DFT (r2SCAN) predicts that ThCl4 [I41/amd] has a magnetic moment of 0.00 μB/atom.

DFT-PBE predicts that Lu2Mo3O12 (lutetium molybdate) [R32] has a volume of 21.3 Å³/atom.

DFT-PBE predicts that Ni5Hf [P6/mmm] has a largest atomic moment of 0.30 μB, a magnetisation of 0.17 T, a size of the spin polarisation at Fermi level of 34 % and a lead of parallel spins over the best other order of 4 meV per magnetic atom.

optB86b-vdW gives AgSnP2Se6 [C2] an exfoliation energy of 21.1 meV/Å², a depth of a free layer's highest filled level below the vacuum's of 5.23 eV, a net moment of a free layer of 0 μB per nm², a calculated excess of a free layer's band gap over the crystal's of 0.00 eV and a step in the vacuum level across a free layer of 0.00 eV.

DFT-PBE predicts that Rh5Ta4Si3 [Pm] (no spin) has a calculated band gap of 0.00 eV.

DFT-PBE predicts that Ta3CrO6 [P6322] has a magnetic moment of 0.00 μB/atom.

r2SCAN+rVV10 predicts that IrTe6Br3 [R-3c] has a density of 6.42 g/cm³, an energy above competing phases of -37 meV/atom and a cohesive energy of 3.03 eV/atom.

r2SCAN+U+rVV10 predicts that RbFeCl4 [Amm2] has a density of 2.77 g/cm³.

r2SCAN+U gives AgTaF6 (silver hexafluorotantalate) [R-3] a volume of 16.2 Å³/atom. In the lab, AgTaF6 (P42/mcm) shows a volume of 14.98 Å³/atom (diffraction).

r2SCAN+rVV10 predicts that TlMnO4H3 [C2] has a formation energy of -1.31 eV/atom.

DFT (r2SCAN) predicts that NiPdAl3 [P-3m1] has a density of 5.54 g/cm³, a cohesive energy of 4.61 eV/atom and a states at Fermi level of 0.235 per eV per atom.

DFT (r2SCAN) gives scheelite-type silver pertechnetate [I41/a] a formation energy of -1.23 eV/atom.

DFT (r2SCAN) predicts that CuNi2LiB2 [P62] has a volume of 9.7 Å³/atom.

DFT-PBE predicts that BiMnLi [P4/nmm] has a calculated least direct gap of 0.36 eV.

DFT-PBE predicts that Be4Ni3Co [Im-3m] has a volume of 8.8 Å³/atom.

DFT (r2SCAN) gives VTi2Sb [P42/mmc] a formation energy of -0.38 eV/atom.

r2SCAN+rVV10 predicts that CdCs2Se2 [Ibam] has a density of 4.71 g/cm³, an energy above competing phases of -39 meV/atom and a cohesive energy of 2.88 eV/atom.

r2SCAN+U gives FeMn2Br3Cl3 [Pmn21] a magnetic moment of 0.00 μB/atom.

a learned potential, which relaxed it where DFT didn't gives RbCu3BeAs2 [Pnma] a volume, as a learned potential alone relaxes it of 17.81 Å³ per atom, a formation energy, as a learned potential alone relaxes it of -0.214 eV per atom and an energy above rivals, as a learned potential alone relaxes it of 42 meV per atom.

r2SCAN+U+rVV10 predicts that VTlI4 [I41/a] has a calculated least direct gap of 1.54 eV.

DFT-PBE gives Hf3GeO8 [P2] a magnetic moment of 0.00 μB/atom.

PBEsol+DMFT at 1200 K with a fixed double counting, paramagnetic predicts that PtFe3 [I4/mmm] (double counting: fixed, kelvin: 1200) has a paramagnet's gap by DMFT of 0.0 eV, a paramagnet's largest lasting local moment along one axis by DMFT of 2.4 μB and a largest instantaneous local moment along one axis by DMFT of 2.67 μB.

DFT (r2SCAN) gives ZnBa3O4 [R-3c] a density of 6.03 g/cm³, an energy above competing phases of 27 meV/atom and a cohesive energy of 4.87 eV/atom.

PBEsol+U+V predicts that RuNi2Li3O6 [C2] (element: Ru) has a mean U by linear response of 4.76 eV, a mean V to the ligands by linear response of 1.02 eV and a d share of the valence-band top by PBEsol+U+V of 17 %.

DFT-PBE predicts that BaMnO4 [I41/amd] has a density of 3.94 g/cm³, a cohesive energy of 5.12 eV/atom and a states at Fermi level of 0.80 per eV per atom. In experiments on BaMnO4 (Pnma), the density is 4.85 g/cm³.

r2SCAN+U predicts that MnO2 (manganese(IV) oxide) [Pbca] has a bulk modulus of 210 GPa. Measurements on MnO2 (pyrolusite, P42/mnm) find a bulk modulus of 260 GPa (isothermal).

DFT-PBEsol gives Rh3ScB [Pmmm] (remark: the magnetic order is undecided) a largest atomic moment of 1.03 μB, a magnetisation of 0.03 T and a size of the spin polarisation at Fermi level of 4 %.

DFT (r2SCAN) gives Al2PtRu [Fm-3m] a density of 10.73 g/cm³, an energy above competing phases of 36 meV/atom, a cohesive energy of 5.76 eV/atom and a states at Fermi level of 0.26 per eV per atom.

r2SCAN, from the Fermi surface predicts that Ni5Sr [P6/mmm] has a mean plasma frequency of 4.13 eV.

the learned potential PET-OMATPES, at its own relaxed structure and not DFT's gives Nb2TiEuN4 [P-3m1] a volume in a learned potential, at its own relaxed structure of 11.44 Å³ per atom, a formation energy in a learned potential, at its own relaxed structures of -1.415 eV per atom and an energy above rivals in a learned potential, at its own relaxed structures of 21 meV per atom.

DFT (r2SCAN) predicts that NaFeC3N3 [R3c] (no spin) has a volume of 13.6 Å³/atom.

r2SCAN with spin-orbit coupling gives RhSr2H5 [I4mm] a valley splitting of the valence edge in r2SCAN of 0.000 meV.